DFT results

| Formula | Space group | System | observed | Method | Remark | Result |
|---|---|---|---|---|---|---|
| monoclinic Sn₅CrZn₅N₁₂(021) surface | Pc | no spin | - | DFT (r2SCAN) | may be polar | surface formation energy 1.4 J m-2 |
| monoclinic SnHfS₃(110) surface | P2₁/c | - | - | DFT (r2SCAN) | - | surface formation energy 0.2 J m-2 |
| RuP4 | P21/c | temperature: 600, bands: hse06, carriers: holes, doping: 19 | - | strained cells' stresses (r2SCAN) | - | longitudinal elastic stiffness given to AMSET 308 GPa |
| rhombohedral SnS₂ | R3̄m | - | - | DFT (r2SCAN) | - | r2SCAN λ_ep at 0.05 e⁻/atom doping 0.50; logarithmic average phonon frequency ω_log at a doping of 0.05 electrons per atom in r2SCAN 21.5 meV; anisotropic T_c at a doping of 0.05 electrons per atom (r2SCAN) 2.7 K; T_c at 0.05 e/atom electron doping (r2SCAN) 2.7 K |
| monoclinic Nb₂AlGdO₆ | C2/m | - | - | DFT (r2SCAN) | - | rigidity modulus 100 GPa; modulus of elasticity 249 GPa |
| monoclinic Ga₃AsS₃(010) surface | Cm | - | - | r2SCAN+rVV10 | - | ionization potential 5.9 eV |
| CsAlTe2 | C2/c | - | - | r2SCAN+rVV10 | - | rigidity modulus 9 GPa; modulus of elasticity 24 GPa |
| NaSbSe2 | R-3m | - | - | DFT (r2SCAN) | - | optical dielectric constant 10.63; lowest Γ-point optical vibrational wavenumber 48 cm-1; ω_max(Γ) with LO–TO splitting 206 cm-1; mean polar phonon frequency 49 cm-1 |
| rhombohedral GaInO₃ | R3c | - | - | DFT (r2SCAN) | - | D_calc 7.00 g/cm³; energy relative to the most stable decomposition products 43 meV per atom; E_coh per atom 4.65 eV per atom |
| monoclinic Sr₃TeO₆ | P2₁/c | - | - | r2SCANh | - | calculated bandgap energy 5.1 eV |
| KBeCl2F | Pnma | temperature: 300 | - | Boltzmann equation in r2SCAN | - | mean relative spectral width of the phonon modes at room temperature from Boltzmann transport theory at the r²SCAN level 8.92 % |
| trirutile Ta₂MgO₆ | - | - | optical gap 4.28 eV (at an unstated temperature, from the absorption edge in transmission, on a single crystal) | hybrid DFT (HSE06) | - | calculated bandgap energy 4.5 eV |